Formula & Symmetry & System & expt. & Method & Remark & Result \\
\hline
Ti-Rh compound Ti$_2$Rh & I4/mmm, no. 139 & (110) facet, film 8.6 angstroms in thickness & - & r²SCAN & - & surface energy 2.28 J/m² \\
α-TeO$_2$ & P4$_1$2$_1$2, no. 92 & vanadium incorporated on the Te sublattice, site fraction 1/8 & undoped TeO2 (P43212): band gap 3.69 eV (powder, 295 K, diffuse reflectance) & HSE & doubtful & calculated widest gap near the Fermi level 2.889 eV \\
RbLaTl2Br6 & R3 & Se substituting for Br (2-fold site), 8.33% Se & - & r²SCAN+SOC & - & net spin moment of the cell 0.988 μB; largest spin moment on one atom 0.342 μB; largest orbital moment on one atom, in size 0.020 μB \\
NiN$_2$S$_2$ & C2/m, no. 12 & P incorporated on the S sublattice, x_P = 12.5% & - & HSE06+D3(BJ) & doubtful: the cell isn't fully relaxed & calculated gap between filled and empty levels 0.000 eV \\
MgCu$_2$SiS$_4$ & Pmn2$_1$, no. 31 & Pt incorporated on the Cu sublattice, x_Pt = 12.5% & - & r²SCAN & - & net spin moment of the cell 1 μB; largest spin moment on one atom 0.335 μB \\
Li-Pt-Al compound Li$_2$PtAl & F$\bar{4}$3m, no. 216 & (110) facet, film 6.4 angstroms in thickness & - & v2-sregTM & - & calculated band gap 0.00 eV \\
platinum telluride (PtTe$_2$) & P$\bar{3}$m1, no. 164 & Bi incorporated on the Pt sublattice, site fraction 1/9 & - & HSE & doubtful: it includes the strain energy of another functional's geometry & substitution energy 2.26 eV \\
Mn3PtNi4 & Cmmm & Ag substituting for Pt, 1 in 4 & - & r²SCAN+rVV10 & - & density of states within about 0.4 eV of the Fermi level 0.628 states/eV per atom; spin polarisation near the Fermi level -34.42 %; net spin moment of the cell 56.64 μB; largest spin moment on one atom 3.830 μB \\
Hg$_2$Mg$_2$BeSe$_3$Te$_2$ & Cm, no. 8 & - & - & GGA-PBEsol & - & bulk modulus 47 GPa \\
MgZr4Zn & P4/mmm & (110) surface, 6.6 Å film & - & GGA-PBEsol & - & work function 3.77 eV \\
chromium platinum phosphide (CrPt$_5$P) & P4/mmm, no. 123 & Sb incorporated on the Cr sublattice, site fraction 1/4 & - & PBEsol+DMFT & - & largest lasting moment of a d shell in the paramagnet 4.016 μB; largest instantaneous moment of a d shell 4.155 μB \\
zirconium molybdenum ruthenium silicide (Zr$_3$MoRu$_2$Si$_3$) & Cm, no. 8 & Nb incorporated on the Zr sublattice (site 1 of 2), site fraction 1/9 & - & WC & doubtful: it includes the strain energy of another functional's geometry & substitution energy 0.71 eV \\